Computed values

r2SCAN+rVV10 run on CsMgNaSe2 in I-4m2 finished: E_f = -1.4 eV/atom
MACE-MPA-0 (machine-learned potential) run on Al8CuRhW2 in P312 finished: minimum optical phonon frequency ω_min at the Γ point (imaginary modes negative) = 81.90 cm⁻¹
GW (G0W0@HSE06) run on Br2CdI2Pb in C2/m finished: calculated band gap = 4.2 eV
DFT (PBEsol) run on Ba3O9Sc4 in R-3m finished: compression modulus = 130 GPa
r2SCAN meta-GGA run on CuNiZnZr in F-43m, on the lattice of TiNiCuZn finished: calculated band gap = 0.0 eV
HSE06 hybrid DFT run on AlAsO4 in P21 finished: mean As-site bond distance (CN = 4) = 1.664 Å
SG4 run on Bi2In3 in C2/m (remark: doubtful: it relaxed to a cell whose proportions differ from the given one's by over 8%) finished: volume = 31 Å³ per atom
r2SCAN+D3(BJ) run on CaF2 in Fm-3m, +3% biaxial strain in the (110) plane finished: strain energy per atom = 10.98 meV atom⁻¹, mean in-plane stress σ∥ (positive = tensile) = 4.247 GPa
DFT (PBEsol) run on Al3As2InSb2 in Cm, +1.6% biaxial strain in the (010) plane finished: strain energy per atom = 4.808 meV atom⁻¹, mean in-plane stress σ∥ (positive = tensile) = 1.770 GPa
r2SCAN+D3(BJ) run on CdI2-type HfTe2, at 0.5 GPa (remark: without LO-TO splitting) finished: highest optical phonon frequency at Γ = 184 cm⁻¹
HSEsol run on AgSn2 in Fm-3m, +1.6% biaxial strain in the (111) plane finished: minimum optical phonon frequency ω_min at the Γ point (imaginary modes negative) = 87.68 cm⁻¹
PBEsol+U run on K2NiF4-type Ca2O4Si finished: volume = 11 Å³ per atom [measured: Ca2O4Si (P21/c): volume = 12.32 Å³/atom (diffraction)]
HSE06 hybrid DFT run on LaScCu2O2Te2 in P4mm, on the lattice of YScCu2O2Te2 finished: calculated minimum direct energy gap = 1.988 eV
HSE06 hybrid DFT run on In2AsP in P4/mmm finished: calculated band gap = 0.0 eV
PBEsol+DMFT run on Pd6WZn in P4/mmm finished: maximum dynamically screened moment of a d shell in the paramagnetic state = 0.007 μB, highest instantaneous on-site magnetic moment of the d electrons = 0.773 μB, QP mass enhancement = 1.016
DFT (PBEsol) run on AgNaS in P4/nmm finished: E_f = -0.6 eV/atom
PET-OMat-S+D3(BJ) (machine-learned potential) run on Sr2CdCl6 in P-31m, at 1.5 GPa finished: minimum optical phonon frequency ω_min at the Γ point (imaginary modes negative) = -47.97 cm⁻¹
r2SCAN meta-GGA run on Nb5S6Ta in P-31m finished: calculated density = 7.458 g/cc, mean NN distance = 2.517 Å, a = 5.696 Å, unit-cell parameter c = 6.640 Å, average bond length from Nb to its 6 closest atoms = 2.524 Å, average bond length from Ta to its 6 closest atoms = 2.511 Å
r2SCAN meta-GGA run on CSZr2 MAX phase, +3% biaxial strain in the (10-10) plane, other dimensions held finished: calculated band gap = 0.0 eV [measured: unstrained CSZr2 (211 MAX phase, hexagonal, P63/mmc): band gap = 0 eV (metallic, no gap)]
PET-OMAD-S (machine-learned potential) run on HgMgSe4Sn2 in P2/m finished: compression modulus = 58 GPa
HSE06 hybrid DFT run on Co2MnSn3 in Cmmm, +2% biaxial strain in the (100) plane (remark: doubtful: it relaxed to a cell whose proportions differ from the given one's by over 8%) finished: volume = 20 Å³ per atom
DFT-LDA run on CsK3O6Pb4 in R3 finished: conduction-band effective mass = 0.44 m_0
DFT (PBEsol) run on As3KMg4 in R-3m, on the lattice of KMg4Sb3 finished: minimum optical phonon frequency ω_min at the Γ point (imaginary modes negative) = 51.49 cm⁻¹
r2SCAN+rVV10 run on Nb3VFe4Sb4 in P-43m (remark: doubtful: it includes the strain energy of another functional's geometry) finished: mixing enthalpy with respect to F-43m NbFeSb and F-43m VFeSb = 11.41 meV atom⁻¹